Calculated properties

When tetragonal Al2 Cu1 Nb1 in P4/mmm, no. 123 is calculated with OFR2, the calculated energy gap is 0.0 eV.
When orthorhombic K2 Pt1 S2 in Immm, no. 71 is calculated with TASK, the calculated energy gap is 1.8 eV.
We ran HSE06 hybrid DFT on tetragonal Ge1 Mg1 N2 in I-42d, no. 122 (under 6 GPa) and found that its calculated energy gap is 4.2 eV. Measurements on Ge1 Mg1 N2 (Pna21) find a band gap of 4.28 eV (film, optical transmittance).
When orthorhombic Ba1 Ca3 Cl1 Sb1 Te2 in Immm, no. 71 is calculated with HISS+SOC, the calculated energy gap is 1.5 eV.
We ran evGW@r²SCAN on monoclinic As1 Ga1 In3 P3 in Cm, no. 8 (+2.4% (001) biaxial strain) and found that its calculated energy gap is 0.9 eV.
We ran PBEsol+D3 on Hg2Cd2SeTe3 in Fmm2 and found that its calculated energy gap is 0.0 eV.
We ran DFT (PBEsol) on cubic At1 Hg1 in F-43m, no. 216 (with the lattice vectors of AgAt) and found that its calculated energy gap is 0.0 eV.
We ran PBE0+SOC on orthorhombic Na2 Se3 Ti1 in Imm2, no. 44 (with the lattice vectors of Ag2TiSe3) and found that its calculated energy gap is 3.1 eV.
We ran N12 on orthorhombic Pb5 Si3 in Amm2, no. 38 and found that its calculated energy gap is 0.0 eV.
We ran WC on Hf2SnSiO8 in I-4m2 and found that its calculated energy gap is 3.5 eV.
We ran r2SCAN meta-GGA on KNaCu2Se2 in P-3m1 (-1% biaxial strain in the (0001) plane) and found that its calculated energy gap is 0.6 eV.
When rhombohedral As1 F6 Tl1 in R-3, no. 148 is calculated with HSE06 hybrid DFT, the calculated energy gap is 6.7 eV.